[PBEsol] Sc2In2Se3Te3 (space group Imm2): calculated density = 5.695 g/cm^3, mean NN distance = 2.746 Å, a-axis length = 3.937 Å, unit cell dimension b = 5.488 Å, lattice parameter c = 25.35 Å, mean separation ⟨d⟩ between scandium and its 6 closest neighbors = 2.790 Å
[PBEsol] zincblende gallium bismuthide, (1 1 0) slab, 9.0 Å film: mean NN distance = 2.732 Å, height difference between the highest and lowest nuclei in the film = 7.343 Å, smallest interatomic separation = 2.722 Å
[AM05] MgTiCu2 (space group P4/mmm): electronic DOS in a window of about ±0.2 eV centered on the Fermi energy = 0.763 states/eV per atom, spin polarization around the Fermi energy = 13.43 %, maximum local spin moment = 0.288 μB
[r²SCAN+D3(BJ)] AgCu3Cl4 (space group P-43m): calculated electronic band gap = 0.72 eV
[GFN1-xTB (tight binding)] GeSi7 (space group P1), substitutional boron on the silicon site (site 3 of 7), 1 in 28: calculated largest eigenvalue gap in the neighborhood of the Fermi level = 0.366 eV, calculated E_LUMO − E_HOMO = 0.000 eV
[r²SCAN+D3(BJ)] Li2BrI (space group P3m1), neutral lithium-site vacancy (next to 3 Br and 1 I), 36-atom cell, from the pure elements (remark: doubtful: it includes the strain energy of another functional's geometry): formation enthalpy = 4.23 eV
[PET-OMAD-S+D3(BJ) (machine-learned potential)] GaScN2 (space group Pmn21): E_f = -1.23 eV/atom
[PBEsol] WTi (space group Cmmm): a-axis length = 3.141 Å, unit cell dimension b = 4.506 Å, lattice parameter c = 4.421 Å, calculated density = 12.30 g/cm^3, mean NN distance = 2.711 Å, smallest interatomic separation = 2.711 Å
[PBEsol] Cs3KCl2I2 (space group I4/mmm): calculated density = 3.356 g/cm^3, mean NN distance = 3.483 Å, a-axis length = 7.303 Å, lattice parameter c = 14.15 Å, mean separation ⟨d⟩ between potassium and its 6 closest neighbors = 3.553 Å, mean separation ⟨d⟩ between cesium and its 6 closest neighbors = 3.636 Å
[PBEsol] MnNiAs2O6 (space group R3m): calculated density = 5.057 g/cm^3, mean NN distance = 1.871 Å, a-axis length = 5.378 Å, lattice parameter c = 14.13 Å, mean separation ⟨d⟩ between manganese and its 6 closest neighbors = 1.921 Å, mean separation ⟨d⟩ between nickel and its 6 closest neighbors = 2.011 Å
[MACE-MPA-0 (machine-learned potential)] Sc2YLaO6 (space group Cm) (remark: without LO-TO splitting): maximum zone-center phonon frequency (no LO-TO splitting) = 607 cm-1
[HSE06@PBE] AlBN2 (space group Cm), (010) surface, 5.4 Å film: calculated minimum direct band gap = 3.447 eV
[PBEsol] AlFeBi2O6 (space group R3), substitutional germanium on the aluminum site, 1 in 4 (remark: doubtful): substitutional energy = 3.42 eV
[PBEsol] Sc3In2N5 (space group C2/m) (remark: without LO-TO splitting): maximum zone-center phonon frequency (no LO-TO splitting) = 577 cm-1
[PBEsol] NiCo2Si6 (space group I4/mmm): E_f = -0.57 eV/atom
[SevenNet-0 (machine-learned potential)] CrNaSe2 (space group R-3m), substitutional calcium on the sodium site, 1 in 7: substitutional energy = -1.50 eV
[MACE-MPA-0 (machine-learned potential)] InAgGe2O6 (space group R-3): atomic volume = 14.2 Å^3/atom
[PBE] BiSc3Se2Te4, sheet (remark: doubtful): electron affinity = 4.97 eV
[GW (G0W0 from PBEsol)] Sr2TiSnO6 (space group Fm-3m): calculated electronic band gap = 4.81 eV
[PBE+D3] α-silicon nitride: calculated largest eigenvalue gap in the neighborhood of the Fermi level = 4.665 eV, calculated E_LUMO − E_HOMO = 4.665 eV; vs lab value: optical gap 5.6 eV (powder, diffuse reflectance edge)
[PBEsol] α-cristobalite silica, (0 0 1) slab, 7.0 Å film: mean NN distance = 1.580 Å, height difference between the highest and lowest nuclei in the film = 6.063 Å, smallest interatomic separation = 1.518 Å
[PW91] pyrochlore lanthanum dititanate (space group Fd-3m), substitutional tin on the titanium site, 1 in 8 (remark: doubtful: it includes the strain energy of another functional's geometry): substitutional energy = 4.23 eV
[PBEsol] HgAs2O6 (space group P-31m), (11-20) slab, 5.0 Å film (remark: doubtful: it includes the strain energy of another functional's geometry): surface energy σ = 0.68 J/m²
[PET-OMat-S (machine-learned potential)] Sn2AuNi (space group P-3m1), (11-20) slab, 4.2 Å film: surface energy σ = 0.68 J/m²